First-principles data

[LDA+SOC] orthorhombic GeS [Pnma], sheet, 3 layers: calculated band-gap energy = 1.30 eV; vs experimental value: GeS (Pnma): band gap 1.6 eV (nanostructure, 60 layers, absorption edge)
[PBE0@PBE] ordered In0.5Ga0.5S0.5Se0.5, two-dimensional (2D) nanosheet: calculated band-gap energy = 3.29 eV
[PBE] RbF [#225]: calculated band-gap energy = 5.45 eV; vs experimental value: band gap 10.3 eV (NaCl structure)
[HSE06@PBE] Cd2PI [#156]: calculated band-gap energy = 0.83 eV
[HSE06@PBE] MgZn2Se3 [#44], (010) surface, slab thickness = 18.3 Å: calculated band-gap energy = 2.86 eV
[PBE+D3(BJ)] stishovite (SiO2) [P42/mnm], (110) surface, 6.0 Å film: calculated band-gap energy = 4.09 eV; vs experimental value: bulk SiO2 (P42/mnm): optical gap 8.75 eV (single crystal, 290 K, optical absorption threshold)
[HSE06@PBE] 3R-MoSe2, two-dimensional (2D) nanosheet, 3 layers thick: calculated band-gap energy = 1.38 eV; vs experimental value: MoSe2 (R3m): optical gap 1.54 eV (nanostructure, 1 layer, photoluminescence)
[HSE06@PBE] BiSbTe3 [#11], two-dimensional (2D) nanosheet, 1 monolayer: calculated band-gap energy = 1.26 eV
[LDA+SOC] CsCl-type CsBr, (110) surface, slab thickness = 9.0 Å: calculated band-gap energy = 3.62 eV; vs experimental value: bulk CsBr (Pm-3m): band gap 7.3 eV
[LDA] MnP-type NiSi [#62], (100) surface, slab thickness = 7.8 Å: calculated band-gap energy = 0.00 eV; vs experimental value: bulk NiSi (Pnma): band gap 0 eV (a metal, no gap)
[HSE06@PBE] rhombohedral In2O3, (0001) surface, slab thickness = 7.3 Å: calculated band-gap energy = 2.99 eV; vs experimental value: bulk In2O3 (corundum (α), R-3c): optical gap 3.7 eV
[r2SCAN+D3(BJ)] Sb2Se2Te [R3m], sheet, 3 layers: calculated band-gap energy = 0.16 eV
[HSE06@PBE] ordered GaTe0.5Se0.5 [#156]: calculated band-gap energy = 0.93 eV; vs experimental value: GaTe0.5Se0.5 (alloy, monoclinic, C2/m): band gap 1.8 eV (nanostructure, photoluminescence)
[PBE] Ta2O5 [#65], (010) surface, slab thickness = 6.5 Å: calculated band-gap energy = 1.74 eV; vs experimental value: bulk Ta2O5 (phase not stated): band gap 4.0 eV
[rev-vdW-DF2] MnP-type PtSi, (100) surface, slab thickness = 11.2 Å: calculated band-gap energy = 0.00 eV; vs experimental value: bulk PtSi (B31, Pnma): band gap 0 eV (a metal, no gap)
[r2SCAN] ordered Hf0.5Ti0.5O2 [#12], (001) surface, slab thickness = 19.4 Å: calculated band-gap energy = 3.58 eV; vs experimental value: Hf0.5Ti0.5O2 (orthorhombic, Pbcn): optical gap 3.42 eV (film, annealed, indirect allowed transition, XPS Hf:Ti 0.38:0.62, optical absorption)
[GLLB-SC] TiS3 [#11], two-dimensional (2D) nanosheet, 1 monolayer: calculated band-gap energy = 0.83 eV; vs experimental value: bulk TiS3 (P21/m): optical gap 1.0 eV (rounded literature value)
[PBEsol] GeSi5 [#156]: calculated band-gap energy = 0.43 eV
[LDA] ordered GeSe0.5S0.5 [#6]: calculated band-gap energy = 0.31 eV; vs experimental value: GeSe0.5S0.5 (alloy, Pnma): band gap 1.38 eV (polarised absorption and photoreflectance)
[LDA] Hf2GeN2O3 [Cmc21]: calculated band-gap energy = 1.96 eV
[HSE06] hexagonal Na3Bi [#194], (0001) surface, slab thickness = 19.3 Å: calculated band-gap energy = 0.40 eV; vs experimental value: Na3Bi (P63/mmc): band gap 0.36 eV (film, 1 layer, 5 K, scanning tunnelling spectroscopy)
[HSE06@PBE] GeBiSbTe4 [#12]: calculated band-gap energy = 0.60 eV; vs experimental value: GeBiSbTe4 (trigonal, R-3m): band gap 0.2 eV
[rev-vdW-DF2] TaTi3C4 [#12]: calculated band-gap energy = 0.00 eV
[PBEsol] ordered Mo0.25W0.75Se1.5Te0.5, two-dimensional (2D) nanosheet: calculated band-gap energy = 1.39 eV